DFT results

VNICl$_3$ (P$\bar{1}$), free-standing 2D crystal, number of layers: 1 / rev-vdW-DF2 / calculated band gap E$_g$: 1.18 eV
NaSe (sodium diselenide) (P6$_3$/mmc), Sb$_{\mathrm{Se}}$, 1-in-16 replacement / SevenNet-0 (machine-learned potential) / substitutional energy: 1.00 eV
Al$_3$CuAg$_3$(110) surface (I4mm), slab thickness = 4.2 Å / r²SCAN+rVV10 (remark: doubtful) / density of states N(E) averaged over approximately E$_F$ ± 0.2 eV: 0.285 states/eV per atom
Zr$_2$CuLaN$_4$ (P2$_1$/m), Zn$_{\mathrm{Cu}}$, 1-in-4 replacement / PET-MAD-S 1.6 (machine-learned potential) / substitutional energy: -0.22 eV
ordered Zr$_{0.5}$Ti$_{1.5}$Ge(100) surface (I4mm), slab thickness = 5.6 Å / DFT-r2SCAN / density of states N(E) averaged over approximately E$_F$ ± 0.2 eV: 1.358 states/eV per atom
FeLaSi$_3$(100) surface (I4mm), slab thickness = 8.3 Å / DFT-r2SCAN (remark: doubtful: the cells may be in different spin or electronic states, so their differences needn't come from the stated change) / work function Φ: 3.88 eV
Pb$_2$SrTeSe$_2$ (Imm2) / mTASK / electron effective mass m*: 0.22 m0
Ag$_2$Se (silver(I) selenide) (Pnma), (010) slab, slab thickness = 4.8 Å / HISS+SOC (remark: doubtful: it includes the strain energy of another functional's geometry) / surface energy per unit area: 0.17 J m-2
WTe$_2$ (tungsten telluride), free-standing 2D crystal / DFT-HSE06 / E$_{vac}$ − E$_{CBM}$: 3.60 eV
AlZn$_4$Au$_5$ (P4/mmm), Ag$_{\mathrm{Zn}}$ (next to 1 Al, 8 Au and 5 Zn), 1-in-16 replacement / DFT-PBEsol / density of states N(E) averaged over approximately E$_F$ ± 0.4 eV: 0.231 states/eV per atom
GaMn$_8$Ti$_3$ (P3m1), Mg$_{\mathrm{Ti}}$ (next to 12 Mn and 4 Ti), 1-in-9 replacement / r²SCAN+rVV10+SOC / density of states N(E) averaged over approximately E$_F$ ± 0.4 eV: 1.000 states/eV per atom
Al$_5$NiCo$_2$Ru$_2$, slab model of the (11$\bar{2}$0) surface, slab thickness of about 8 Å, indexed in the ordered cell, Al atoms nearest the surface replaced with Cu / DFT-r2SCAN / net magnetization: 0.35 μ_B/atom
InPd$_5$Ge (P4/mmm), V$_{\mathrm{Ge}}^{0}$, supercell size: 28 atoms / DFT-r2SCAN / mean radial shift ⟨Δr⟩ of the defect's first neighbours (negative if inward): -0.069 Å / largest displacement of a host atom: 0.070 Å
Sn$_3$TaSSe$_7$ (Pm), Bi$_{\mathrm{Se}}$ (site 7 of 7), 7.14% Bi doping / r²SCAN+D3(BJ) / unit-cell parameter a: 6.233 Å / b-axis lattice constant: 3.721 Å / cell length c: 13.58 Å / avg. dopant–NN distance (3 neighbors): 2.993 Å / relative change in volume per atom: 2.810 %
SrMgZn2F8 (Cmmm), (010) surface, 10.6 Å film / MACE-MPA-0 (machine-learned potential) / surface energy per unit area: 0.42 J m-2
Au5Zn2Al2 (C2/m) / vdW-DF2 / density of states N(E) averaged over approximately E$_F$ ± 0.2 eV: 0.259 states/eV per atom
RbCsTe$_3$(110) surface (Cmc2$_1$), slab thickness = 6.8 Å / DFT-PBEsol / calculated minimum direct energy gap: 1.137 eV
Pd$_2$YSr (Pm) / DFT-PBEsol (remark: doubtful: it relaxed to a cell whose proportions differ from the given one's by over 8%) / density of states N(E) averaged over approximately E$_F$ ± 0.4 eV: 0.540 states/eV per atom / E$_{mix}$ (ref. YPd and SrPd, both Cmcm): 61.66 meV per atom
Ti3MoCu2 (P4/mmm) / SevenNet-0 (machine-learned potential) / elastic stiffness constant C$_{44}$: 10.50 GPa / polycrystalline Poisson's ratio ν (Hill average): 0.439 / longitudinal wave velocity of the polycrystalline aggregate: 4.616 km/s / v$_t$ (polycrystal): 1.521 km/s / θ$_D$^el: 208.9 K
Ga$_3$In$_3$STe$_5$, V$_{\mathrm{Ga}}^{0}$ (next to 1 In and 3 Te) in a sheet, supercell size: 60 atoms / DFT-HSE06 (remark: doubtful) / E$_{vac}$ − E$_{CBM}$: 4.96 eV
Mo$_3$W$_4$ (C2/m), V$_{\mathrm{W}}^{0}$ (site 1 of 2), supercell size: 28 atoms / r²SCAN+D3(BJ)+SOC / density of states N(E) averaged over approximately E$_F$ ± 0.4 eV: 0.525 states/eV per atom
Zn$_2$PAt (I$\bar{4}$2d) / DFT-PBEsol / calculated minimum direct energy gap: 1.174 eV
AlZn$_2$Ba(11$\bar{2}$0) surface (R$\bar{3}$m), slab thickness = 4.4 Å / HSE12s / work function Φ: 3.30 eV
TaSiC$_2$ (R3m) / DFT-PBEsol / density of states N(E) averaged over approximately E$_F$ ± 0.4 eV: 0.315 states/eV per atom
NpAl3 (Pm-3m), neutral Np vacancy, 32-atom cell / vdW-DF2 (remark: doubtful: the moment doesn't fit the electron count, so bands are partly filled on this k-mesh) / net μ$_{spin}$ per cell: 4.237 μ_B / maximum site-projected spin moment: 3.688 μ_B
AgKRbP (P2$_1$/m), Rb$_{\mathrm{Ag}}^{0}$, 32-atom supercell, elemental reference states / r²SCAN+D4 / defect formation energy: 1.71 eV
beta-TaNO (P21/c), (110) surface, 10.5 Å film / DFT-HSE06 / E$_{vac}$ − E$_{CBM}$: 3.08 eV
Hf2MoFe3 (R-3m) / PBEsol+DMFT (remark: not the ground state) / largest long-lived d-shell local moment in the paramagnetic state: 0.792 μ_B / largest instantaneous d-electron local moment: 1.984 μ_B
Rh$_6$HfSb (P4/mmm), Ag$_{\mathrm{Rh}}$ (site 2 of 2), 1-in-24 replacement / BEEF-vdW (remark: doubtful: it includes the strain energy of another functional's geometry) / substitutional energy: 1.08 eV
tetragonal yttrium disilicide(110) surface, slab thickness = 13.8 Å / DFT-HSE06 / calculated band gap E$_g$: 0.00 eV; vs experimental value: bulk YSi2 (phase not stated): band gap = 0 eV (metallic, no gap)
In$_2$MgSr$_3$ (P2/m) / DFT-HSE06 / calculated band gap E$_g$: 0.00 eV
CaTaNO2 (I4/mcm), Mo substituting for Ta, 1 in 8 / DFT-HSE06 / calculated max. energy gap near E$_F$: 1.572 eV / calculated E$_{gap}$ (HOMO-LUMO): 1.572 eV / net μ$_{spin}$ per cell: 0.999 μ_B / maximum site-projected spin moment: 0.888 μ_B; vs experimental value: undoped CaTaNO2 (alloy, Pnma): band gap = 2.48 eV (diffuse reflectance)